According to r²SCAN, TaMn4Pt [F-43m] has a density of 13.34 g/cm³, a mean distance to the nearest neighbour of 2.440 Å, a lattice constant a of 6.670 Å and a mean distance from the Pt site to its 16 nearest neighbours of 2.790 Å.
According to r²SCAN, Mg2NbZn3 [P4/mmm] has a density of 5.650 g/cm³, a mean distance to the nearest neighbour of 2.815 Å, a lattice constant a of 2.958 Å, a lattice constant c of 11.35 Å and a mean distance from the Zn site to its 12 nearest neighbours of 2.865 Å.
According to r²SCAN, ZnAl2SnN4 [I-42m] has a density of 5.157 g/cm³, a mean distance to the nearest neighbour of 1.940 Å, a lattice constant a of 4.543 Å, a lattice constant c of 9.177 Å and a mean distance from the Sn site to its 4 nearest neighbours of 2.056 Å.
According to r²SCAN, WZrSiGe [Pmm2] has a density of 9.140 g/cm³, a mean distance to the nearest neighbour of 2.605 Å, a lattice constant a of 3.315 Å, a lattice constant b of 7.851 Å, a lattice constant c of 5.246 Å and a mean distance from the Zr site to its 12 nearest neighbours of 2.951 Å.
At the r²SCAN level, ordered Mg0.75Hg0.25Se [P-43m] shows a density of 4.534 g/cm³, a mean distance to the nearest neighbour of 2.585 Å, a lattice constant a of 5.999 Å, a mean distance from Mg to its 4 nearest neighbours of 2.571 Å and a mean distance from Hg to its 4 nearest neighbours of 2.682 Å.
According to r²SCAN, BaAl2SnO6 [R-3] has a density of 4.737 g/cm³, a mean distance to the nearest neighbour of 1.991 Å, a lattice constant a of 5.100 Å, a lattice constant c of 18.96 Å and a mean distance from Al to its 3 nearest neighbours of 1.893 Å.
According to r²SCAN, HfTaSi2C4 [P3m1] has a density of 7.581 g/cm³, a mean distance to the nearest neighbour of 1.953 Å, a lattice constant a of 3.272 Å, a lattice constant c of 10.95 Å and a mean distance from the Ta site to its 4 nearest neighbours of 2.061 Å.
According to r²SCAN, K2O [Pnma] has a density of 2.629 g/cm³, a mean distance to the nearest neighbour of 2.669 Å, a lattice constant a of 6.829 Å, a lattice constant b of 4.293 Å and a mean distance from the K site to its first shell of neighbours of 2.730 Å. As measured, K2O (cubic, Fm-3m) has a density of 2.32 g/cm³ (293 K, listed as specific gravity).
According to GGA-PBEsol, K4IClBr2 [I-4] has a density of 2.010 g/cm³, a mean distance to the nearest neighbour of 3.105 Å, a lattice constant a of 7.438 Å, a lattice constant c of 14.29 Å and a mean distance from the K site to its 4 nearest neighbours of 3.184 Å.
At the r²SCAN level, Ba2MgP2 [Cmc21] shows a density of 3.912 g/cm³, a mean distance to the nearest neighbour of 2.857 Å, a lattice constant a of 4.486 Å, a lattice constant b of 16.96 Å, a lattice constant c of 8.053 Å and a mean distance from the P site to its first shell of neighbours of 3.072 Å.
According to r²SCAN, CaAl2As2 [R-3m] has a density of 3.478 g/cm³, a mean distance to the nearest neighbour of 2.615 Å, a lattice constant a of 3.977 Å, a lattice constant c of 25.50 Å and a mean distance from the Al site to its 4 nearest neighbours of 2.530 Å.
According to r²SCAN, Fe6IrRh2Au3 [C2/m] has a density of 12.98 g/cm³, a mean distance to the nearest neighbour of 2.636 Å, a lattice constant a of 9.193 Å, a lattice constant b of 5.533 Å, a lattice constant c of 6.666 Å and a β of the conventional cell of 92.96 °.
At the r²SCAN level, HgSO4 [Pmn21] shows a density of 6.391 g/cm³, a mean distance to the nearest neighbour of 1.610 Å, a lattice constant a of 6.652 Å, a lattice constant b of 4.787 Å, a lattice constant c of 4.841 Å and a mean distance from the Hg site to its 6 nearest neighbours of 2.449 Å. In experiments on it, the density is 6.47 g/cm³ and a = 6.581, b = 4.785, c = 4.821 Å (diffraction, on the paper's own axes).
According to r²SCAN, Hf2Nb5 [R-3m] has a density of 10.22 g/cm³, a mean distance to the nearest neighbour of 2.883 Å, a lattice constant a of 4.737 Å, a lattice constant c of 20.60 Å and a mean distance from the Hf site to its 8 nearest neighbours of 2.930 Å.
According to r²SCAN, Ag2CdGeTe3Se [Cm] has a density of 5.832 g/cm³, a mean distance to the nearest neighbour of 2.585 Å, a lattice constant a of 8.779 Å, a lattice constant b of 8.893 Å, a lattice constant c of 7.628 Å and a β of the conventional cell of 124.4 °.
According to HSE, Ba2RuBO6 [Fm-3m] (remark: not the ground state) has a density of 7.152 g/cm³, a mean distance to the nearest neighbour of 2.022 Å, a lattice constant a of 7.652 Å and a mean distance from the B site to its 6 nearest neighbours of 1.830 Å.